Computed values

We ran r2SCAN on RbLaSe2 in R-3m and found that its volume is 34.3 Å³/atom. In the lab, it shows a volume of 33.60 Å³/atom (153 K, diffraction).

When monoclinic ordered ZnS₀.₇₅Se₀.₂₅ in Cm is calculated with PBEsol, the volume is 20.0 Å³/atom.

We ran r2SCAN on monoclinic La₅Y₃Bi₄As₂Te₂ in Cm and found that its volume is 32.5 Å³/atom.

We ran PET-MAD-S 1.6+D3(BJ) (machine-learned potential) on GaS in Amm2 and found that its volume is 21.3 Å³/atom. In experiments on GaS (P63/mmc), the volume is 21.57 Å³/atom (diffraction).

When In4Ga3Te6Se in P-1 is calculated with r²SCAN+D3(BJ)-ATM, the volume is 27.0 Å³/atom.

When monoclinic Li₂BaSiSSe₃ in Cm is calculated with r2SCAN, the volume is 24.6 Å³/atom.

We ran r2SCAN on hexagonal BaPtO₃ in P6₃mc and found that its volume is 15.7 Å³/atom.

We ran r2SCAN on UMn4P2 in P42/mnm and found that its volume is 12.6 Å³/atom.